DFT results

CaCl2 in P42/mnm / r2SCAN meta-GGA / average volume per atom: 28.6 Å3/atom [lab value: CaCl2 (Pnnm): volume 28.09 Å³/atom (diffraction)]
Y₃AlN in Pm3̄m, cubic, +1.6% isotropic strain within the (111) plane / r2SCAN meta-GGA / average volume per atom: 22.2 Å3/atom
beryllium oxide in P4₂/mnm, tetragonal / DFT (PBEsol) / average volume per atom: 7.2 Å3/atom [lab value: volume 6.97 Å³/atom (diffraction)]
BaSrNiGa in R3m, rhombohedral, under 2 GPa / r2SCAN meta-GGA / average volume per atom: 31.4 Å3/atom
BaLu₂O₄ in Fd3̄m, cubic / r2SCAN+D3(BJ)-ATM / average volume per atom: 16.6 Å3/atom
Rb₄HClBr₂ in P2/m, monoclinic / r2SCAN meta-GGA / average volume per atom: 37.1 Å3/atom
SbCrF₆ in R3̄, rhombohedral / r2SCAN meta-GGA (remark: doubtful: two programs disagree under PBEsol) / average volume per atom: 14.4 Å3/atom
In2AlN3 in I-4m2, +1.5% biaxial strain in the (001) plane / r2SCAN-L / average volume per atom: 13.9 Å3/atom
Ta₃MoV₂C₆ in P4mm, tetragonal / PET-OMat-S (machine-learned potential) / average volume per atom: 10.5 Å3/atom
Hf3ZrCN2 in I4mm / MACE-MPA-0 (machine-learned potential) / average volume per atom: 13.6 Å3/atom
Nb₅Fe in P4/mmm, tetragonal, +1.6% isotropic strain within the (001) plane / HISS / average volume per atom: 17.4 Å3/atom
CdCrF₆ in R3̄, rhombohedral / B1WC / average volume per atom: 14.1 Å3/atom [lab value: volume 13.42 Å³/atom (diffraction)]